* ZrSiO4 (Cmmm): PBE calculated band gap 1.46 eV; vs experimental value: ZrSiO4 (body-centred tetragonal, I41/amd): band gap = 6.5 eV (approximate experimental value)
* HfMoO₅ (#31): PBEsol unit-cell edge length a 3.826 Å, lattice parameter b 3.923 Å, unit-cell edge length c 13.12 Å, density ρ 5.976 g/cm3, mean nearest-neighbor separation 1.878 Å, shortest center-to-vertex distance in the O coordination polyhedron 1.727 Å
* LiAgO (#139), initial symmetry I4/mmm: SevenNet-0 (machine-learned potential) enthalpy of formation -1.04 eV per atom
* AlLuTa₂O₈ (#3): PBE enthalpy of formation -3.07 eV per atom
* CoFe (#166): r²SCAN (remark: doubtful: it includes the strain energy of another functional's geometry) ΔE (vs. P2/c phase) 127.5 meV per atom
* ferroelectric LiNbO₃ (#161), (0001) in-plane biaxial strain of -1.5%: HSE06@PBE calculated minimum direct band gap 5.521 eV; vs experimental value: unstrained LiNbO3 (R3c): smallest direct gap = 4.12 eV (optical absorption)
* chalcopyrite AgAlSe₂: revPBE+D3(BJ) calculated band gap 1.21 eV; vs experimental value: band gap = 2.55 eV
* GaAlPSb (#160): MACE-MPA-0 (machine-learned potential) (remark: without LO-TO splitting) ω_max(Γ) 373 cm⁻¹
* LaYAl₂O₆ (#155), (0001) in-plane biaxial strain of +1%: PBE atomic volume 11.0 Å³ per atom
* galena (PbS) (#225): RPBE polycrystalline Poisson's ratio ν (Hill average) 0.251, isotropic aggregate VP 3.467 km s⁻¹, isotropic aggregate VS 2.000 km s⁻¹, Debye temperature from elastic constants 217.1 K; vs experimental value: Poisson's ratio = 0.28 (galena, isotropic mean value for mineral), longitudinal speed of sound = 3.65 km/s (from the elastic moduli and density), transverse speed of sound = 1900 m/s (300 K, ultrasonic pulse-echo), Debye temperature = 225 K (cubic NaCl, calorimetric, 3-D Debye fit to heat capacity, 50 K to room temperature)
* TaNbC₂ (#166): PBE unit-cell edge length a 3.166 Å, unit-cell edge length c 15.53 Å, density ρ 11.01 g/cm3, mean nearest-neighbor separation 2.235 Å
* In2AlN3 (I-4m2): r²SCAN bulk modulus K 161 GPa
* AlBP2 (P-3m1): r2SCAN+rVV10 electronic density of states near the Fermi level (within about 0.2 eV) 0.285 states/eV per atom
* zinc blende SiGe (#216): PBEsol (remark: doubtful) density ρ 3.936 g/cm3, mean nearest-neighbor separation 2.399 Å, unit-cell edge length a 5.539 Å, mean distance between the germanium site and the 4 closest atoms 2.399 Å
* Sc₅In₂N₇ (#12), ordered C2/m structure with 38% unlike-atom pairs: RPBE calculated band gap 0.98 eV
* TiSi2O6 (C2), +2% biaxial strain in the (100) plane: PBEsol atomic volume 15.3 Å³ per atom
* Co₂PdNi₄ (#166), (0001) in-plane biaxial strain of +2.4%: PBE (remark: doubtful) electronic density of states near the Fermi level (within about 0.2 eV) 1.454 states/eV per atom, spin polarization P close to the Fermi level -76.26 %, highest spin magnetic moment among all atomic sites 1.833 μB, strain energy 15.06 meV per atom
* TiMoAl (#156), in the unit cell of TiCoAl: PBE mean nearest-neighbor separation 2.592 Å, mean distance between the molybdenum site and the 12 closest atoms 2.726 Å
* MoRu₄ (#187), (0001) in-plane biaxial strain of +1%: PBEsol unit-cell edge length a 2.737 Å, unit-cell edge length c 21.43 Å, density ρ 11.95 g/cm3, mean nearest-neighbor separation 2.646 Å, shortest center-to-vertex distance in the Ru coordination polyhedron 2.622 Å, maximum first-shell bond length around ruthenium 2.737 Å
* CoNi₃ (#65), (001)-plane biaxial strain: +2%, cell clamped out of plane: PBEsol mean nearest-neighbor separation 2.439 Å, shortest center-to-vertex distance in the Co coordination polyhedron 2.439 Å, maximum first-shell bond length around cobalt 2.496 Å
* NbVO₄ (#65), ε_[001] = +0.75%, uniaxial: WC net magnetic moment μ 0.33 Bohr magnetons per atom
* HfSi₅C₃Ge₃ (#6): PET-OMat-S (machine-learned potential) (remark: without LO-TO splitting) ω_max(Γ) 811 cm⁻¹
* W₂Mo₂STe₇ (#8): PBE electron band mass 0.59 m0
* Ge₆TeSe₅ (#8), ε_[001] = -1.2%, uniaxial: HSE06@PBE (remark: doubtful: the step to a band edge, which was taken from another method's bands, may not hold here) calculated band gap 0.29 eV
* Sn₃SiC₂ (#156), (0001) in-plane biaxial strain of +2.4%: r2SCAN+rVV10 atomic volume 19.6 Å³ per atom
* V₂GeO₄F₂ (#62), (100) in-plane biaxial strain of +1%: r²SCAN net magnetic moment μ 0.44 Bohr magnetons per atom
* Li₄InVO₆ (#8), (001) in-plane biaxial strain of -0.5%: PBE atomic volume 12.1 Å³ per atom
* LaYLu2O6 (Pm), +2% uniaxial strain along [100]: PET-OMAD-S (machine-learned potential) atomic volume 14.0 Å³ per atom
* ReLi2Cl6 (R-3): rVV10 (remark: not the ground state) atomic volume 21.4 Å³ per atom
* WGe₂SiO₈ (#35): revPBE (remark: doubtful: it includes the strain energy of another functional's geometry) enthalpy of formation -1.61 eV per atom
* GaAlSb2 (R3m): PBE bulk modulus K 47 GPa
* GaAlO3 (R-3), +0.75% biaxial strain in the (0001) plane: HSE06@PBE calculated minimum direct band gap 5.356 eV; vs experimental value: GaAlO3 (alloy, R-3c): band gap = 6.45 eV (film, XPS energy-loss onset)